DFT results

[DFT (r2SCAN)] K3SrCaY3Mn4O16 (space group No. 4): volume per atom = 12.4 Å3/atom
[DFT (r2SCAN)] TaW3Ir4Pt4 (space group Amm2): volume per atom = 15.1 Å3/atom
[hybrid DFT (HSE06)] boron arsenide (space group No. 186): volume per atom = 13.6 Å3/atom [measured: BAs (F-43m): volume 13.63 Å³/atom (diffraction)]
[r2SCAN+rVV10] KHfTa16Bi2 (space group No. 99): volume per atom = 19.8 Å3/atom
[DFT (r2SCAN)] CsRb3Lu4Hf4O16 (space group No. 12): volume per atom = 18.6 Å3/atom
[DFT (r2SCAN)] ScNiAs (space group P63/mmc): volume per atom = 15.8 Å3/atom
[hybrid DFT (HSE06)] SrMg23O24 (space group No. 69): volume per atom = 9.6 Å3/atom
[DFT (r2SCAN)] Sr2CoTaO6 (space group No. 225): volume per atom = 11.7 Å3/atom